First-principles data

formula; space group; case; measured; functional; theoretical band gap [eV]
TaVC; #156; -; -; LDA; 0.0
K3As; #225; -; -; GW (G₀W₀@PBEsol); 1.4
CrP; #139; -; -; PBEsol; 0.0
SrBiO2I; #63; (010) plane strained biaxially by +1%, remaining dimensions unchanged; -; PBEsol; 2.7
InGaSSe; -; two-dimensional crystal, biaxial strain ε_∥ = +1%; -; r2SCAN; 1.8
BiSbSTe2; #160; -; -; LDA; 0.2
CaMg2Bi2; #164; (0001) plane strained biaxially by +1%, remaining dimensions unchanged; -; PBEsol; 0.4
Ga7AlP3As5; #6; (001) plane strained biaxially by -1%; -; HSE06@PBE; 1.8
Co3Ni3Sn4TeS3; #8; -2.4% uniaxial strain parallel to [010]; -; PBE; 0.0
stannite Cu2ZnGeSe4; #121; under an applied pressure of 2 GPa; Cu2ZnGeSe4 (I-4) at ambient pressure: band gap 1.38 eV (powder, diffuse reflectance); PBE; 0.0
CsGeFI2; #6; -; -; optB88-vdW; 1.2
AlGa2N3; #9; -; AlGa2N3 (alloy, P63mc): band gap 4.09 eV (film, photoluminescence peak); GW (G₀W₀@PBE); 3.8
NaAgTaNbO6; R3; -; -; RPBE; 2.8
HfNb2TiSi4; #160; -; -; r2SCAN; 0.0
TaNbO5; #8; -; -; PBEsol; 2.1
ScGa2AlN4; P-42m; at 4 GPa; -; HSE06; 4.0
CsLiPb2Br6; #123; -; -; PBE+D3; 1.4
SiPCl; #46; -; -; r2SCAN+D3(BJ); 1.7
Cs2Tl2I3Cl3; #160; (0001) plane strained biaxially by +0.5%; -; HSE06@PBE; 1.1
dolomite CaMgC2O6; R-3; -; -; B3LYP; 7.4
TiIr2PtSi4; #6; -3% uniaxial strain parallel to [010]; -; PBEsol; 0.0
ordered GeS0.5Se0.5; #31; -; GeS0.5Se0.5 (alloy, Pnma): band gap 1.38 eV (polarised absorption and photoreflectance); PBE0@PBE; 2.0
VNbC; #10; -; -; PBE; 0.0
TiCoAg2Al2; #38; -; -; r2SCAN; 0.0
GaAlAsBi; #160; -; -; PBE; 0.0
SiO2; P6222; -; SiO2 (phase not stated): band gap 9.0 eV (indirect); mBJ; 8.4
TiWAl; #187; -; -; r2SCAN; 0.0
BaCaZr2O6; #123; at the lattice parameters of BaSrZr2O6; -; PBEsol; 3.2
PdCoGe2; Pmn21; -; -; PBEsol; 0.0
BaZrO3; #99; at the lattice parameters of PbZrO3; unstrained BaZrO3 (cubic perovskite, Pm-3m): band gap 5.3 eV; HSE06; 4.7
Mo4SSeTe6; #6; -; -; HSE06; 0.9
WO3; Pm-3m; -3% biaxial strain in the (110) plane; unstrained WO3 (P21/c): band gap 2.7 eV (indirect); GW (G₀W₀@PBE); 1.0